We ran r²SCAN on rhombohedral MgW₆O₁₂ (R3̄, #148) and found that its ΔHf is -2.12 eV per atom. In experiments on RbBiS2 (R-3m), the band gap is 1.36 eV (300 K, thermal gap). We ran HSE06 on rhombohedral RbBiS₂ (R3̄m, #166) and found that its calculated energy band gap is 2.02 eV. When Ru4Ge3Si (R3) is calculated with r²SCAN, the mass density is 9.65 g/cm³, the formation energy ΔEcp relative to the most competing phases is 16 meV per atom and the cohesive energy Ec is 5.54 eV per atom. We ran r2SCAN+rVV10 on monoclinic Hg₂In₄O₂SeS₄Cl₂ (Pm, #6) and found that its mass density is 5.51 g/cm³, its formation energy ΔEcp relative to the most competing phases is 49 meV per atom and its cohesive energy Ec is 3.34 eV per atom. We ran HSE06 on BaSr3Ti2Ge2O12 (P4/mmm) and found that its calculated energy band gap is 3.00 eV. When tetragonal Be₄Si₃P₂Se₃ (P4̄m2, #115) is calculated with HSE06 with spin-orbit coupling where it matters, over all directions, the average electron effective mass is 0.33 m₀. When orthorhombic MgZn₂O₃ (Imm2, #44) is calculated with r²SCAN, the mass density is 4.76 g/cm³, the formation energy ΔEcp relative to the most competing phases is 47 meV per atom and the cohesive energy Ec is 4.23 eV per atom. When cubic LiCu₄Sn (F4̄3m, #216) is calculated with G0W0@r2SCAN, the τe at 2 eV (G₀W₀) is 19.2 fs, the λ_IMFP of electrons at an energy of 2 eV (G0W0) is 11.7 nm, the λ_IMFP of electrons at an energy of 5 eV (G0W0) is 3.1 nm, the G0W0 hole lifetime at 2 eV is 8.6 fs and the inelastic scattering length of holes at 2 eV in the G0W0 approximation is 1.0 nm. We ran HSE06 on rhombohedral Sr₃PbO₄ (R3m, #160) and found that its calculated energy band gap is 2.89 eV. When CdZnO2 (Pmc21) is calculated with r²SCAN, the mass density is 6.40 g/cm³, the formation energy ΔEcp relative to the most competing phases is 58 meV per atom and the cohesive energy Ec is 3.44 eV per atom. We ran the Boltzmann equation for a metal (on r2SCAN's electron-phonon coupling, with PBEsol's spin-orbit correction) on C49 HfSi2 (Cmcm) (spin-orbit: if heavy) and found that its intrinsic (phonon-limited) resistivity ρe-ph at T = 300 K (r²SCAN plus SOC correction, if any) is 18.28 μΩ cm, its electrical resistivity due to phonon scattering at 300 K along the least resistive direction is 12.89 μΩ cm, its resistivity anisotropy ρ_max/ρ_min is 3.17, its r2SCAN electron mean free path at 300 K, including any spin-orbit correction is 13.2 nm, its Drude relaxation time at 300 K (r2SCAN, with any spin-orbit correction) is 18.0 fs and its r2SCAN resistivity of a square wire of width 8 nm at 300 K, including any spin-orbit correction is 30.5 μΩ cm. When orthorhombic KTiTaO₅ (Pnma, #62) (temperature: 300, bands: hse06, carriers: holes, doping: 19) is calculated with strained cells' stresses (r2SCAN), the longitudinal elastic constant cl (input to AMSET) is 134 GPa. When Zr10Ni10Cu3Sn4Bi9 (R3) is calculated with r²SCAN, the G is 58 GPa and the E-modulus is 147 GPa. When CdSe (P63mc) is measured, the band gap is 1.73 eV (bulk). We ran HSE06 on cubic CdSe (Pa3̄, #205) and found that its calculated energy band gap is 0.86 eV. When trigonal CuBe₂AlO₄ (P3̄m1, #164) (temperature: 300) is calculated with r2SCAN+U, the lattice thermal conductivity along the most conductive direction at 300 K (BTE, r2SCAN+U) is 102.87 W m-1 K-1, the r2SCAN+U BTE mean phonon thermal conductivity at 300 K neglecting phonon-isotope scattering is 88.98 W m-1 K-1, the four-phonon contribution to the total scattering rate of heat-carrying phonons at 300 K (BTE, r2SCAN+U) is 5.5 %, the phonon mean free path at 50% cumulative lattice thermal conductivity at 300 K (BTE, r2SCAN+U) is 54.2 nm, the κph,a (300 K, r2SCAN+U BTE) is 102.87 W m-1 K-1 and the b-axis κL at 300 K from the phonon BTE with r2SCAN+U is 102.87 W m-1 K-1. When triclinic Ta₁₁CoSi₄ (P1̄, #2) is calculated with r²SCAN, the average volume per atom is 16.4 Å3/atom. When orthorhombic Er₂VO₅ (Pnma, #62) is calculated with r2SCAN+U (remark: 4f moments left out), the maximum magnetic moment on an individual atom is 0.72 μ_B, the net magnetization is 0.00 T and the energy advantage of parallel spin alignment over the best alternative arrangement is -4 meV per magnetic atom. When orthorhombic Zn₂SnSeSCl₄ (Pmm2, #25) is calculated with r2SCAN+rVV10 with independent particles and HSE06's gap, at long wavelengths, the zero-frequency birefringence at the independent-particle level is 0.039 and the n(0) (IPA) is 2.04. We ran r2SCAN+rVV10 on Y2PSe (P4/mmm) and found that its mass density is 5.18 g/cm³, its formation energy ΔEcp relative to the most competing phases is 40 meV per atom, its cohesive energy Ec is 5.76 eV per atom and its total DOS at the Fermi energy is 0.29 per eV per atom. We ran r2SCAN+U on rhombohedral MgMnAl₂O₆ (R3, #146) (temperature: 300) (remark: without scattering by spins) and found that its lattice thermal conductivity along the most conductive direction at 300 K (BTE, r2SCAN+U) is 26.72 W m-1 K-1, its r2SCAN+U BTE mean phonon thermal conductivity at 300 K neglecting phonon-isotope scattering is 23.84 W m-1 K-1, its κph,a (300 K, r2SCAN+U BTE) is 22.12 W m-1 K-1, its b-axis κL at 300 K from the phonon BTE with r2SCAN+U is 22.12 W m-1 K-1 and its lattice thermal conductivity along the c axis at 300 K (BTE, r2SCAN+U) is 26.72 W m-1 K-1. When monoclinic GaAlO₃ (C2/m, #12) (temperature: 300, mass of: Ga, mass: 92.9) is calculated with Boltzmann equation in PET-MAD, on a structure that the potential relaxed and DFT didn't, with Ga's mass set to 92.9, the average lattice thermal conductivity at 300 K from the Boltzmann transport equation (machine-learned potential, mass of one element changed) is 18.07 W m-1 K-1, the lattice thermal conductivity along the most conductive direction at 300 K from the Boltzmann transport equation (machine-learned potential, atomic mass of one element changed) is 22.93 W m-1 K-1, the lattice thermal conductivity along the least conductive direction at 300 K (BTE, machine-learned potential, atomic mass of one element changed) is 12.22 W m-1 K-1, the lattice thermal conductivity anisotropy ratio κ_max/κ_min at 300 K (BTE, machine-learned potential, one element's mass changed) is 1.88, the MLIP-BTE mean phonon thermal conductivity κph at 300 K with no isotopic disorder and the atomic mass of one element replaced is 18.22 W m-1 K-1 and the average fractional linewidth Γ/ω at T = 300 K from the ML-potential phonon BTE with a fictitious mass for one atomic species is 1.39 %. When monoclinic NiCoO₂ (P2₁/m, #11) (double counting: following, bands: r2scan, kelvin: 600) is calculated with r2SCAN+DMFT at 600 K, the resistivity change with the assumed scattering rate scaled by 0.1 is 58 %. We ran r²SCAN on monoclinic Zr₄Mo (C2/m, #12) and found that its net magnetization is 0.00 Bohr magnetons per atom. We ran r²SCAN on orthorhombic Mo₂O₅F₂ (Fmm2, #42) and found that its G is 31 GPa and its E-modulus is 73 GPa.